DFT results

crystal, space group, system, theory, result, experiment
triclinic CH₇F₅N₆O₂S, No. 2, at 1 GPa, RS-DDH, calculated smallest direct gap 7.134 eV, -
orthorhombic SbN₂F₅, No. 71, -, evGW@r2SCAN, calculated smallest direct gap 10.85 eV, -
monoclinic Ag₂ZnGeSe₂Te₂, No. 5, keeping the Ag₂ZnSiSe₂Te₂ lattice, HSE12, calculated smallest direct gap 0.920 eV, -
tetragonal Mg₂AuInS₄, No. 121, ε_biax = +1% in the (001) plane, r²SCAN, calculated smallest direct gap 1.576 eV, -
In2Ga4AlP7, R3m, at 1.5 GPa, r²SCAN, calculated smallest direct gap 1.594 eV, -
triclinic C₇H₃ClN₂O₂, No. 2, -, DD-RSH-CAM, calculated smallest direct gap 5.816 eV, -
trigonal HfSnSe₄, No. 164, -, GW (G0W0 from PBE), calculated smallest direct gap 1.589 eV, -
monoclinic ZnPb₄Te₂Se₃, No. 8, -, HSE06, calculated smallest direct gap 1.441 eV, -
Cs3NbO4, I-42m, -, mBJ, calculated smallest direct gap 5.825 eV, -
tetragonal AgInSe₂, No. 84, -, PBEsol+D3, calculated smallest direct gap 2.664 eV, "AgInSe2 (chalcopyrite, I-42d): band gap = 1.24 eV (300 K)"
orthorhombic ZnHg₃S₂Se₂, No. 42, -, HSE06, calculated smallest direct gap 0.645 eV; hole mass (harmonic mean over directions) 0.159 m_e, -
monoclinic Al₂Ga₂S₅Se, No. 5, ε_biax = -1.5% in the (001) plane, HSE06, "calculated smallest direct gap 2.249 eV; hole mass (harmonic mean over directions) 0.605 m_e; energy relative to the unstrained cell 5.827 meV/atom; mean in-plane stress, positive in tension -3.376 GPa", -
rhombohedral CH₆F₆N₃Sb, No. 166, -, HISS, calculated smallest direct gap 5.735 eV, -
cubic perovskite KTaO₃, -, ε_biax = -2% in the (110) plane, DD-PBE0, calculated smallest direct gap 4.215 eV, "unstrained KTaO3 (Pm-3m): smallest direct gap = 4.35 eV (single crystal, spectroscopic ellipsometry)"
orthorhombic Pb₂ZnS₂Se, No. 36, ε_biax = -1.5% in the (001) plane, evGW0@PBEsol, calculated smallest direct gap 2.091 eV, -
monoclinic Be₂Si₂P₃Bi, No. 5, -, sX-LDA, calculated smallest direct gap 0.864 eV; hole mass (harmonic mean over directions) 0.333 m_e, -
ScCl3, P63/m, -, evGW0@r2SCAN, calculated smallest direct gap 6.679 eV, -
orthorhombic Ga₂STe₂, No. 44, -, optB88-vdW, calculated smallest direct gap 1.467 eV, -
RaSnCl6, R-3, -, PBEsol, calculated smallest direct gap 2.648 eV, -
coronene (C₂₄H₁₂), -, at 3 GPa, r2SCAN+D3(BJ)-ATM, calculated smallest direct gap 2.493 eV, "C24H12 (P21/c): optical gap = 2.8 eV (film, 100 nm, electron energy-loss spectroscopy)"
Pb4S3Te, C2/m, +0.75% uniaxial strain along [100], HSE06, "calculated smallest direct gap 1.005 eV; energy relative to the unstrained cell 0.238 meV/atom; uniaxial stress, positive in tension 0.388 GPa", -
tetragonal CsK₂InBr₄, No. 139, at 4 GPa, HSE06, calculated smallest direct gap 2.788 eV; hole mass (harmonic mean over directions) 0.328 m_e, -
rhombohedral SnGeSeTe, No. 160, ε_biax = -2% in the (101̄0) plane, r²SCAN, calculated smallest direct gap 0.440 eV, -
HgCN2, P21/c, "-1.5% biaxial strain in the (001) plane, other dimensions held", DD-r2SCANH, calculated smallest direct gap 3.677 eV; median energy of the optical transitions 8.272 eV, -